{"compound": "Ni3Ag", "space_group": "C2/m, No. 12", "method": "DFT (PBEsol)", "remark": "doubtful: it relaxed to a cell whose proportions differ from the given one's by over 8%", "net magnetization [Bohr magnetons per atom]": 0.43}
{"compound": "RuRh2Al3", "space_group": "P4/mmm, No. 123", "method": "hybrid DFT (HSE06)", "atomic volume [Å^3/atom]": 13.1}
{"compound": "Ag5Li", "space_group": "Pmmm, No. 47", "method": "MACE-MPA-0 (machine-learned potential)", "VRH shear modulus G [GPa]": 21.88, "VRH-averaged elastic modulus E [GPa]": 59.27, "ν (Hill average)": 0.354, "longitudinal sound speed in the polycrystalline material [km/s]": 3.364, "polycrystalline transverse sound velocity [km/s]": 1.598, "Debye temperature from elastic constants [K]": 205.6}
{"compound": "Li2TiO3", "space_group": "Imm2, No. 44", "expt.": "Li2TiO3 (C2/c): volume = 8.86 Å³/atom (diffraction)", "method": "DFT (PBEsol)", "atomic volume [Å^3/atom]": 8.6}